## BaCu2O2 (I41/amd, tetragonal), [001], [100] shear strain component = +2.25%
r²SCAN results
⟨dNN⟩: 1.986 angstrom
minimum first-shell distance around O: 1.823 angstrom
maximum first-shell O–neighbour separation r_max: 1.828 angstrom

## Te4Sb3AsBr4 (Cm, monoclinic)
r2SCAN+D3(BJ) results
remark: without LO-TO splitting
highest optical phonon frequency at Γ: 205 cm^-1

## Y4AsP2Se (P2/m, monoclinic), (001) plane strained biaxially by +1.5%
GGA-PBEsol results
remark: without LO-TO splitting
highest optical phonon frequency at Γ: 298 cm^-1

## Y2In2Se5S (Cm, monoclinic), ε_[001] = -3%, uniaxial
LDA results
energy difference ΔE with respect to the unstrained lattice: 4.376 meV/atom
uniaxial stress σ (positive in tension): -1.695 GPa

## MoSiGe (P3212, trigonal), pressurized to 9 GPa
GGA-PBEsol results
remark: without LO-TO splitting
highest optical phonon frequency at Γ: 378 cm^-1

## Ni3B (R-3c, rhombohedral)
r²SCAN results
ΔHf: -0.06 eV per atom
lab value: Ni3B (orthorhombic, Pnma): formation enthalpy = -88.9 kJ/mol, or -0.23 eV/atom (298 K)

## Ga2Se5 (I4/m, tetragonal)
PET-MAD-S 1.6+D3(BJ) (machine-learned potential) results
ΔHf: -0.46 eV per atom

## TiAl (Pnma, orthorhombic)
r²SCAN results
remark: without LO-TO splitting
highest optical phonon frequency at Γ: 368 cm^-1

## LiCuGa2Se4 (I-4, tetragonal)
vdW-DF results
hole conductivity effective mass (directional harmonic mean): 0.401 m_0
arithmetic mean of the Voigt and Reuss shear moduli: 18.29 GPa
Young's modulus E in the Hill approximation: 47.25 GPa
elastic tensor component C11: 53.09 GPa
elastic tensor component C12: 29.17 GPa

## GaSb2BAs4 (P3m1)
r2SCAN-L results
calculated electronic band gap: 0.00 eV

## Pb4Sn2S3Se3 (C2/m, monoclinic)
MACE-MPA-0 (machine-learned potential) results
remark: without LO-TO splitting
highest optical phonon frequency at Γ: 189 cm^-1

## InAl3As4 (I-42m, tetragonal)
GGA-PBEsol results
ΔHf: -0.37 eV per atom

## BaSrCa4P4 (C2/m)
PBE0 results
calculated electronic band gap: 2.93 eV

## cubic BaZrO3, ε = +2% along [001], all other strain components zero
r²SCAN results
remark: without LO-TO splitting
highest optical phonon frequency at Γ: 485 cm^-1
lab value: unstrained BaZrO3 (cubic perovskite, Pm-3m): highest zone-centre phonon = 516 cm⁻¹ (single crystal, infrared reflectivity with Kramers-Kronig analysis)

## CaPtCN (P4/nmm, tetragonal), with the lattice vectors of CaNiCN
GGA-PBEsol results
density of electronic states g(E) within roughly 0.2 eV on either side of the Fermi level: 0.172 states/eV per atom

## 1T-VSe2 (P-3m1, trigonal), (0001) plane strained biaxially by -0.8%
GGA-PBEsol results
magnetic moment: 0.16 Bohr magnetons per atom